Calculated properties

At the HSE06@PBE level, a sheet of 3R-WS2 (R3m) (2 layers) (remark: doubtful) shows an IP of 5.41 eV. Experiment gives WS2 (R3m) an ionisation energy of 5.74 eV (film, 1 layer).